Calculated properties

We ran GW (G0W0 from HSE06) on Bi12SnO20 (space group I23) and found that its computed band gap is 4.05 eV. When it is measured, the band gap is 2.86 eV (powder, 295 K, diffuse reflectance).
When Ti$_{4}$AlSb$_{2}$ (space group I4/mcm, no. 140) is calculated with r2SCAN (remark: the magnetic order is undecided), the net moment is 0.53 μB per atom.
When NaSb (space group P2$_{1}$/c, no. 14) is calculated with r2SCAN, the energy of formation is -0.46 eV per atom. As measured, NaSb (P21/c) has a formation enthalpy of -66.2 kJ/mol.
When lithium aluminum selenide (space group I$\bar{4}$2d, no. 122) is calculated with HSE06, the computed least direct gap is 3.97 eV and the computed band gap with spin-orbit coupling is 3.88 eV. In experiments on LiAlSe2 (Pna21), the band gap is 3.6 eV (powder, optical band gap).
We ran r2SCAN on the (103) face of Ti$_{2}$Cu (space group I4/mmm, no. 139) and found that its work function is 4.24 eV.
We ran r2SCAN on GaSiO$_{3}$ (space group C2/c, no. 15) (NSP calculation) and found that its energy of formation is -2.32 eV per atom.
When Si2Se (space group Cmcm) is calculated with r2SCAN, the shear modulus is 21 GPa and the Young's modulus is 50 GPa.
When the (0001) face of Co$_{3}$Si (space group P6$_{3}$/mmc, no. 194) is calculated with r2SCAN, the surface energy is 1.72 J/m².
When the (105) surface of ScRh2Si2 (space group I4/mmm) is calculated with r2SCAN, the work function is 4.19 eV.
When ScCr(BO3)2 (space group R-3) is calculated with HSE06 (remark: the magnetic order is undecided), the net moment is 0.30 μB per atom.
When Hf$_{4}$N$_{3}$ (space group R3m, no. 160) is calculated with r2SCAN, the energy of formation is -1.64 eV per atom.
When the (110) face of Fe$_{2}$TiAl (space group Fm$\bar{3}$m, no. 225) is calculated with r2SCAN, the surface energy is 2.16 J/m².
When LaBi3Ni4O12 (space group P1) is calculated with r2SCANh, the volume is 11.3 Å³ per atom.
We ran r2SCAN on HfCoGe2 (space group P4/nmm) and found that its bulk modulus is 130 GPa.
When YZrGa (space group I4/mmm) is calculated with r2SCAN (remark: the magnetic order is undecided), the net moment is 0.01 μB per atom.
We ran r2SCAN on Mn2GaGe (space group P4/mmm) and found that its computed band gap is 0.00 eV.
We ran r2SCAN on Tc$_{2}$Ge (space group I4/mmm, no. 139) and found that its computed band gap is 0.00 eV.
We ran r2SCAN+rVV10, quasi-harmonic to first order on NaNbO$_{2}$ (space group P6$_{3}$/mmc, no. 194) and found that its thermal expansion along c at 300 K by r2SCAN is 13.6 10⁻⁶/K.
We ran r2SCAN+rVV10 on PdInSb (space group P4$_{2}$/mmc, no. 131) and found that its shear modulus is 23 GPa and its Young's modulus is 65 GPa.
We ran r2SCAN+rVV10 on NaCaP (space group F$\bar{4}$3m, no. 216) and found that its shear modulus is 26 GPa and its Young's modulus is 65 GPa.
We ran the RPA on formation and cohesion (on r2SCAN's orbitals) on MgVO$_{3}$ (space group Cmcm, no. 63) (remark: from bcc V and O2 molecules) and found that its formation energy by the RPA is -2.71 eV per atom.
We ran AFQMC on cohesion (against r2SCAN) on CaMgS$_{2}$ (space group R$\bar{3}$m, no. 166) and found that its correction by AFQMC to the cohesive energy is -0.05 eV per atom.
When AlTi$_{2}$O$_{5}$ (space group Cmcm, no. 63) is calculated with r2SCAN+U, the bulk modulus is 201 GPa.
We ran r2SCAN on Ca$_{3}$Al$_{2}$Ge$_{3}$O$_{12}$ garnet and found that its density is 4.36 g/cm³, its energy above competing phases is -53 meV/atom and its cohesive energy is 5.74 eV/atom. When it is measured, the density is 4.37 g/cm³ (garnet, powder, buoyancy in n-octane).
We ran the relaxation of a second structure type (r2SCAN) on half-Heusler yttrium platinum antimonide and found that its computed change of the functional's gap to the PbFCl-type form is -0.46 eV and its change of volume to the PbFCl-type form is -4.7 %.
When NaInSn2 (space group P212121) is calculated with r2SCAN, the net moment is 0.00 μB per atom.
We ran r2SCAN on Be$_{2}$Ge$_{2}$As$_{3}$P (space group C2, no. 5) and found that its net moment is 0.00 μB per atom.
We ran G0W0 from r2SCAN (with r2SCAN's spin-orbit coupling added) on Ca$_{6}$HfO$_{8}$ (space group Fm$\bar{3}$m, no. 225) and found that its computed least direct gap by G0W0 with spin-orbit coupling is 6.94 eV and its computed excess of the least direct gap over the band gap by G0W0 with spin-orbit coupling is 0.00 eV.
When Sr$_{2}$(O$_{2}$)F$_{2}$ (space group C2/m, no. 12) is calculated with r2SCAN, the bulk modulus is 77 GPa.
We ran r2SCAN+rVV10 on Fe$_{3}$GaSi$_{2}$ (space group P2$_{1}$2$_{1}$2$_{1}$, no. 19) and found that its net moment is 0.73 μB per atom.
We ran r2SCAN on the (001) face of LiLaNi (space group Pnma, no. 62) (NSP calculation) and found that its surface energy is 0.77 J/m².
We ran r2SCAN+rVV10 on AgIr(SO$_{4}$)$_{2}$ (space group C2/m, no. 12) and found that its shear modulus is 27 GPa and its Young's modulus is 72 GPa.